DFT results

At the PBE+D3(BJ) level, SnWS2Se2 (P3m1) shows a density of states within about 0.4 eV of the Fermi energy of 0.289 states/eV per atom. At the DFT-PBE level, F6VZr (Fm-3m) shows a cell parameter a of 8.192 Å, a ρ of 3.095 g cm⁻³ and an average nearest-neighbor distance of 2.037 Å. In the lab, it shows a = 8.121 Å (diffraction). According to DFT-PBEsol, HfSe2 (I41/amd) (remark: without LO-TO splitting) has an ω_max(Γ) of 205 cm⁻¹. At the GW (G0W0 from PBE) level, rutile tin dioxide (P4_2/mnm) ([100]–[001] shear strain: +2.25%) shows a calculated electronic band gap of 1.73 eV. In experiments on unstrained SnO2 (P42/mnm), the band gap is 3.6 eV (300 K, optical). According to optB88-vdW, MoReS2Te2 (P-6m2) has a calculated electronic band gap of 0.00 eV. According to DFT (LDA), O8Si2TaY (I-4m2) has a lowest optical phonon frequency at Γ (imaginary shown as negative) of 106.9 cm⁻¹, a mean clamped-ion dielectric constant of 4.171, a mean long-wavelength refractive index of 2.042 and a birefringence (n_e − n_o) of 0.077. At the RPBE level, AlB5N4P2 (P3m1) (remark: doubtful: it includes the strain energy of another functional's geometry) shows a formation energy of 0.08 eV/atom. According to PET-OMat-S (machine-learned potential), HfTi2Si3 (Cmmm) has a volume of 15.8 A^3/atom. According to DFT-PBEsol, ordered Ge0.625Si0.375 (Cm) ([100] axis strained uniaxially by +1.5%) has a longest Si bond length in the first coordination shell of 2.431 Å and an average transverse strain of -0.260 %. According to GFN1-xTB (tight binding), GaB5N3P3 (Amm2) (at 0.5 GPa) has a density of states within about 0.4 eV of the Fermi energy of 0.049 states/eV per atom. According to r²SCAN+rVV10, Sn3Te8Ti (P-3m1) has a density of states within about 0.4 eV of the Fermi energy of 0.542 states/eV per atom. According to DFT-PBEsol, In3NiPd (P3m1) ([11-20] axis strained uniaxially by +0.75%) has a volume of 18.6 A^3/atom. According to DFT-PBEsol, CMo2Si (R-3m) has a volume of 12.7 A^3/atom. At the DFT-r2SCAN level, AgCsF3 (I4/mcm) ((001) in-plane biaxial strain of +1.6%) shows a cell parameter a of 6.435 Å, a c of 8.616 Å, a ρ of 5.543 g cm⁻³, an average nearest-neighbor distance of 2.314 Å, a minimum first-shell coordination distance d_min of Cs of 3.138 Å and a longest Cs bond length in the first coordination shell of 3.218 Å. In experiments on unstrained AgCsF3 (tetragonal distorted perovskite, I4/mcm), a = 6.489, c = 8.52 Å. According to AM05, ruthenium has a density of states within about 0.2 eV of the Fermi energy of 0.783 states/eV per atom, an average Fermi velocity of 6.642 10⁵ m/s, a shear modulus (VRH average) of 225.0 GPa, a modulus of elasticity (Hill average) of 557.0 GPa, an elastic modulus C11 of 644.7 GPa and an elastic modulus C12 of 201.4 GPa. As measured, it has a shear modulus of 170 GPa (hexagonal, 293 K), a Young's modulus of 410 GPa (293 K), a C11 of 563 GPa (hexagonal, single crystal, 298 K) and a C12 of 188 GPa (hcp, 300 K). According to DFT-PBE, Mo2Ti (Fmmm) ([010] axis strained uniaxially by +2%) has a longest Ti bond length in the first coordination shell of 2.810 Å and an average transverse strain of -0.582 %. According to PBE+rVV10L, a two-dimensional (2D) nanosheet of ordered Zr0.25Ti0.75S2 has an ionization energy of 5.96 eV. According to r²SCAN+rVV10, MoReS6 (P4/m) has a formation energy of -0.34 eV/atom. According to DFT-PBEsol, zinc-blende manganese mononitride (F-43m) has a volume of 9.3 A^3/atom. At the DFT-PBEsol level, TiMoAl4 (Amm2) (+1% biaxial strain in the (010) plane) shows a longest Al bond length in the first coordination shell of 2.905 Å and an ε_zz (z normal to the (010) plane) of -1.039 %. According to DFT-r2SCAN, C4HfTa3 (Pm-3m) has a K_0 of 317 GPa. At the RPBE+U level, a two-dimensional (2D) nanosheet of AlFeP2S6 shows a net magnetic moment μ of 0.30 μ_B/atom. At the DFT-PBE level, ordered Rb0.2Cs0.8Cl0.6Br0.4 (P4/mmm) shows a cell parameter a of 4.235 Å, a c of 21.26 Å, a ρ of 3.846 g cm⁻³ and an average nearest-neighbor distance of 3.650 Å. According to PBE+D3(BJ), AgCu2Sn (Fm-3m) ((111) in-plane biaxial strain of +3%) has a density of states within about 0.2 eV of the Fermi energy of 0.242 states/eV per atom and an average Fermi velocity of 10.83 10⁵ m/s.